B2Al2PAs3 (Cm) by r2SCAN meta-GGA -> a 13.85 Å, lattice constant b 3.640 Å, c 6.304 Å, ρ 3.889 g/cm^3, avg. NN distance r_NN 2.141 Å, lattice angle β of the conventional cell 117.1 °
rutile-type CaBr2 (P42/mnm) by HSE06 hybrid DFT -> a 6.835 Å, c 4.393 Å, ρ 3.235 g/cm^3, avg. NN distance r_NN 2.907 Å; vs experiment: CaBr2 (orthorhombic, Pnnm): density = 3.353 g/cm³ (298 K)
HgGa4Sb4Te (R3m, rhombohedral), +1% uniaxial strain along [11-20] by r2SCAN meta-GGA -> a 4.380 Å, c 54.14 Å, ρ 6.021 g/cm^3, avg. NN distance r_NN 2.664 Å, minimum first-shell coordination distance d_min of Ga 2.634 Å, first-shell Ga bond distance (max.) 2.682 Å
GaAl3N4 (Amm2, orthorhombic), -1% biaxial strain in the (001) plane by r2SCAN meta-GGA -> a 3.082 Å, lattice constant b 6.165 Å, c 8.890 Å, ρ 4.064 g/cm^3, avg. NN distance r_NN 1.888 Å, minimum first-shell coordination distance d_min of Ga 1.931 Å
Ta4CN3 (Cmm2, orthorhombic) by r2SCAN meta-GGA -> a 5.748 Å, lattice constant b 5.923 Å, c 5.132 Å, ρ 14.78 g/cm^3, avg. NN distance r_NN 2.225 Å
MgCd3S4 (P3m1, trigonal) by HSE06 hybrid DFT -> a 4.135 Å, c 13.40 Å, ρ 4.100 g/cm^3, avg. NN distance r_NN 2.511 Å
SrInP (P3m1, trigonal) by r2SCAN meta-GGA -> a 4.190 Å, c 5.640 Å, ρ 4.521 g/cm^3, avg. NN distance r_NN 2.820 Å
Ta3Ru4Al (Cmmm) by r2SCAN meta-GGA -> a 6.121 Å, lattice constant b 12.67 Å, c 3.108 Å, ρ 13.42 g/cm^3, avg. NN distance r_NN 2.669 Å
Ba4PtP (P2/m, monoclinic), -1% biaxial strain in the (010) plane by r2SCAN meta-GGA -> a 7.806 Å, lattice constant b 4.647 Å, c 7.950 Å, ρ 4.465 g/cm^3, avg. NN distance r_NN 3.118 Å, minimum first-shell coordination distance d_min of P 3.130 Å
Pt5Se6Te4 (P3m1), at 1 GPa by r²SCAN+D3(BJ) -> a 3.870 Å, c 25.02 Å, ρ 10.02 g/cm^3, avg. NN distance r_NN 2.582 Å, minimum first-shell coordination distance d_min of Se 2.548 Å, first-shell Se bond distance (max.) 2.570 Å
ZrS (P4/nmm, tetragonal), -1% biaxial strain in the (001) plane by r2SCAN meta-GGA -> a 3.564 Å, c 5.615 Å, ρ 5.740 g/cm^3, avg. NN distance r_NN 2.607 Å, minimum first-shell coordination distance d_min of S 2.607 Å, first-shell S bond distance (max.) 2.902 Å; vs experiment: unstrained ZrS (P4/nmm): a = 3.55, c = 6.31 Å (diffraction)
TaW (P4/nmm, tetragonal) by r2SCAN meta-GGA -> a 3.211 Å, c 6.555 Å, ρ 17.92 g/cm^3, avg. NN distance r_NN 2.774 Å
8H-SiC, at 5 GPa by r2SCAN meta-GGA -> a 3.057 Å, c 19.99 Å, ρ 3.293 g/cm^3, avg. NN distance r_NN 1.872 Å, minimum first-shell coordination distance d_min of Si 1.871 Å, first-shell Si bond distance (max.) 1.879 Å; vs experiment: SiC (6H, P63mc) at ambient pressure: density = 3210 kg/m³ (300 K); SiC (8H, P63mc) at ambient pressure: a = 3.079, c = 20.147 Å
CsKCd2As2 (C2/m, monoclinic) by DFT (PBEsol) -> a 7.812 Å, lattice constant b 4.534 Å, c 10.70 Å, ρ 4.791 g/cm^3, avg. NN distance r_NN 2.978 Å, Cs–neighbour distance averaged over the 12 closest atoms 3.877 Å
PdSeO4 (C2/c, monoclinic), +3.6% uniaxial strain along [100] by DFT (PBEsol) -> a 8.052 Å, c 7.739 Å, ρ 4.396 g/cm^3, avg. NN distance r_NN 1.734 Å, minimum first-shell coordination distance d_min of O 1.681 Å, first-shell O bond distance (max.) 1.684 Å; vs experiment: PdSeO4 (C2/c): a = 8.171, b = 5.286, c = 8.115 Å (single crystal, single-crystal X-ray diffraction, on the paper's own axes)
half-Heusler LiAlGe by DFT (PBEsol) -> a 5.956 Å, ρ 3.350 g/cm^3, avg. NN distance r_NN 2.579 Å; vs experiment: a = 5.977 Å (MgAgAs type)
Sn2SeS3 (R-3m) by HSE06 hybrid DFT -> a 7.518 Å, c 18.00 Å, ρ 4.667 g/cm^3, avg. NN distance r_NN 2.592 Å, Se–neighbour distance averaged over the 3 closest atoms 2.688 Å
MnPdO4 (P-1) by r²SCAN+rVV10 -> a 2.935 Å, lattice constant b 5.119 Å, c 5.220 Å, ρ 5.764 g/cm^3, avg. NN distance r_NN 1.920 Å
InGaO3 (R3c, rhombohedral), +1.5% biaxial strain in the (0001) plane by r2SCAN meta-GGA -> a 5.332 Å, c 13.63 Å, ρ 6.905 g/cm^3, avg. NN distance r_NN 1.988 Å, minimum first-shell coordination distance d_min of O 1.952 Å, first-shell O bond distance (max.) 2.259 Å
TaCr2 (Fd-3m, cubic), +1.5% biaxial strain in the (111) plane by r2SCAN meta-GGA -> a 6.929 Å, ρ 11.39 g/cm^3, avg. NN distance r_NN 2.561 Å, minimum first-shell coordination distance d_min of Ta 2.832 Å, first-shell Ta bond distance (max.) 3.017 Å, lattice strain Δd/d_0 of the (111) planes -1.505 %; vs experiment: unstrained TaCr2 (MgCu2 type, Fd-3m): a = 6.947 Å; unstrained TaCr2 (phase not stated): density = 11.23 g/cm³ (X-ray density)
InBiO2 (P63/mmc, hexagonal), -2.4% biaxial strain in the (11-20) plane by r2SCAN meta-GGA -> a 3.314 Å, c 13.48 Å, ρ 8.994 g/cm^3, avg. NN distance r_NN 2.207 Å, minimum first-shell coordination distance d_min of In 2.165 Å, first-shell In bond distance (max.) 2.215 Å
M'-type LuTaO4, -2.4% biaxial strain in the (100) plane by r2SCAN meta-GGA -> a 5.124 Å, lattice constant b 5.296 Å, c 5.107 Å, ρ 10.11 g/cm^3, avg. NN distance r_NN 1.958 Å, minimum first-shell coordination distance d_min of Ta 1.867 Å; vs experiment: LuTaO4 (M'-type fergusonite, P2/a, P2/c): a = 5.237, b = 5.424, c = 5.058 Å (ceramic, P2/a setting, powder XRD, on the paper's own axes); unstrained LuTaO4 (phase not stated): density = 9.75 g/cm³
reidite (ZrSiO4) (I41/a), at 15 GPa by r2SCAN meta-GGA -> a 4.668 Å, c 10.28 Å, ρ 5.434 g/cm^3, avg. NN distance r_NN 1.712 Å, minimum first-shell coordination distance d_min of Zr 2.121 Å, first-shell Zr bond distance (max.) 2.212 Å; vs experiment: ZrSiO4 (scheelite type, I41/a) at ambient pressure: density = 5.19 g/cm³; ZrSiO4 (scheelite, I41/a) at ambient pressure: a = 4.712 Å
gamma-CsPbI3 (Pnma) by HSE06 hybrid DFT -> a 10.80 Å, lattice constant b 4.860 Å, c 18.10 Å, ρ 5.042 g/cm^3, avg. NN distance r_NN 3.339 Å, minimum first-shell coordination distance d_min of Cs 3.961 Å; vs experiment: a = 8.864, b = 12.484, c = 8.578 Å (295 K, diffraction, on the paper's own axes)